Calculated properties

Formula	Symmetry	Functional	Volume [Å³/atom]	measured
Mg<sub>2</sub>CaSb<sub>2</sub>	No. 164	PET-OMAD-S+D3(BJ) (machine-learned potential)	26.3	volume = 28.51 Å³/atom (diffraction)
LaBiIn2O6	R32	PBEsol	13.9	-
diamond cubic tin	-	r²SCAN	35.4	volume = 34.19 Å³/atom (diffraction)
Pb<sub>3</sub>SnSSe<sub>2</sub>Te	No. 69	PBEsol	28.4	-